Simulation summary

Formula	Symmetry	Method	Remark	Result	measured
KLiSi2O5	P21	DFT-r2SCAN	-	ε_∞ 2.40; ε_ion 4.16; index of refraction (n) 1.55; birefringence 0.013; sub-gap reflectivity R 0.046; α_el 8.92 Å³ per formula unit	KLiSi2O5 (phase not stated): refractive index 1.536 (at 589 nm, least principal value)
Na2Ca3Si3O10	C2/c	DFT-HSE06	-	ε_∞ 2.56; index of refraction (n) 1.60; birefringence 0.033; sub-gap reflectivity R 0.053; α_el 19.3 Å³ per formula unit	-
tetragonal Ga2GeTe	No. 122	r2SCAN and r2SCAN+rVV10	-	ε_∞ 13.6; ε_ion 2.51; index of refraction (n) 3.69; birefringence 0.024; sub-gap reflectivity R 0.329; α_el 20.2 Å³ per formula unit	-
tetragonal aluminum fluoride (AlF3)	No. 127	DFT-r2SCAN	-	ε_∞ 1.83; ε_ion 2.60; index of refraction (n) 1.35; birefringence 0.002; sub-gap reflectivity R 0.023; α_el 2.46 Å³ per formula unit	AlF3 (R-3c): refractive index 1.38 (at 589 nm)
orthorhombic strontium aluminum antimonide (Sr3AlSb3)	No. 64	r2SCAN and r2SCAN+rVV10	-	ε_∞ 9.01; ε_ion 6.67; index of refraction (n) 3.00; birefringence 0.128; sub-gap reflectivity R 0.250; α_el 41.4 Å³ per formula unit	-
rhombohedral lead zirconium titanium oxide (Pb2ZrTiO6)	No. 160	DFT-r2SCAN	has imaginary modes	ε_∞ 6.11; ε_ion 118; index of refraction (n) 2.47; birefringence 0.094; sub-gap reflectivity R 0.180; α_el 20.3 Å³ per formula unit	PbZr0.5Ti0.5O3 (alloy, P4mm): refractive index 2.54 (film, ellipsometry at 633 nm); PbZr0.5Ti0.5O3 (perovskite, P4mm): electronic permittivity 5.64 (film, spectroscopic ellipsometry)
warwickite-type MgFeO4B	-	DFT-HSE06	-	ε_∞ 3.64; index of refraction (n) 1.91; birefringence 0.083; sub-gap reflectivity R 0.097; α_el 7.55 Å³ per formula unit	-
tetragonal CdP2	-	DFT-HSE06	-	ε_∞ 8.15; index of refraction (n) 2.85; birefringence 0.096; sub-gap reflectivity R 0.231; α_el 11.8 Å³ per formula unit	refractive index 3.281 (single crystal, at 632.8 nm, along c, 293 K); CdP2 (tetragonal): electronic permittivity 7.7 (single crystal, along c, 300 K, infrared reflectivity oscillator fit)
triclinic SrMo2O11Se2	No. 2	DFT-HSE06	-	ε_∞ 3.62; index of refraction (n) 1.90; birefringence 0.288; sub-gap reflectivity R 0.097; α_el 25.8 Å³ per formula unit	-
monoclinic TaRbO3	-	DFT-HSE06	-	ε_∞ 3.31; index of refraction (n) 1.82; birefringence 0.128; sub-gap reflectivity R 0.084; α_el 8.65 Å³ per formula unit	-
Hf2TiPt4Sb4	I-42m	DFT-HSE06	-	ε_∞ 15.3; index of refraction (n) 3.92; birefringence 0.106; sub-gap reflectivity R 0.352; α_el 48.6 Å³ per formula unit	-
orthorhombic barium manganese oxide (BaMn2O3)	No. 71	DFT-HSE06	-	ε_∞ 4.27; index of refraction (n) 2.07; birefringence 0.017; sub-gap reflectivity R 0.121; α_el 10.6 Å³ per formula unit	-
monoclinic silver copper fluoride (AgCuF3)	No. 15	DFT-HSE06	-	ε_∞ 2.79; index of refraction (n) 1.67; birefringence 0.058; sub-gap reflectivity R 0.063; α_el 5.56 Å³ per formula unit	-
TiOF2	C2221	DFT-HSE06	-	ε_∞ 3.42; index of refraction (n) 1.85; birefringence 0.255; sub-gap reflectivity R 0.089; α_el 5.15 Å³ per formula unit	-
GaAlN2	I-42d	DFT-HSE06	-	ε_∞ 4.65; index of refraction (n) 2.16; birefringence 0.001; sub-gap reflectivity R 0.134; α_el 5.71 Å³ per formula unit	Al0.5Ga0.5N (alloy, P63mc): electronic permittivity 4.4 (film, in the basal plane, infrared ellipsometry)
anti-K2NiF4-type Bi2Ca4O	-	r2SCAN and r2SCAN+rVV10	-	ε_∞ 8.70; ε_ion 16.5; index of refraction (n) 2.95; birefringence 0.131; sub-gap reflectivity R 0.244; α_el 31.4 Å³ per formula unit	-
monoclinic Ca4DyO10B3	No. 8	DFT-HSE06	-	ε_∞ 2.89; index of refraction (n) 1.70; birefringence 0.037; sub-gap reflectivity R 0.067; α_el 20.5 Å³ per formula unit	-
RbFeF3	Cmmm	DFT-HSE06	-	ε_∞ 2.33; index of refraction (n) 1.53; birefringence 0.015; sub-gap reflectivity R 0.044; α_el 5.33 Å³ per formula unit	-
monoclinic potassium aluminum oxide (K3AlO3)	No. 12	DFT-r2SCAN	-	ε_∞ 2.60; ε_ion 5.25; index of refraction (n) 1.61; birefringence 0.022; sub-gap reflectivity R 0.055; α_el 9.96 Å³ per formula unit	-
monoclinic SiO2	No. 12	DFT-HSE06	-	ε_∞ 1.99; index of refraction (n) 1.41; birefringence 0.013; sub-gap reflectivity R 0.029; α_el 2.93 Å³ per formula unit	SiO2 (phase not stated): electronic permittivity 2.3 (from n squared); SiO2 (quartz, P3121): refractive index 1.553 (at 589.3 nm, 293 K), size of the birefringence 0.009 (amethyst quartz)
orthorhombic erbium copper oxide (Er2Cu2O5)	No. 33	r2SCAN and HSE06	-	ε_∞ 4.00; ε_ion 8.06; index of refraction (n) 2.00; birefringence 0.108; sub-gap reflectivity R 0.111; α_el 13.6 Å³ per formula unit	-
cubic lanthanum yttrium oxide (La3YO6)	No. 206	DFT-r2SCAN	-	ε_∞ 3.96; ε_ion 12.4; index of refraction (n) 1.99; birefringence 0.000; sub-gap reflectivity R 0.110; α_el 20.8 Å³ per formula unit	-
orthorhombic LiSrBi intermetallic	No. 62	DFT-HSE06	-	ε_∞ 10.1; index of refraction (n) 3.17; birefringence 0.075; sub-gap reflectivity R 0.271; α_el 15.4 Å³ per formula unit	-
orthorhombic InAgSeS	No. 24	DFT-HSE06	-	ε_∞ 6.56; index of refraction (n) 2.56; birefringence 0.017; sub-gap reflectivity R 0.192; α_el 16.0 Å³ per formula unit	-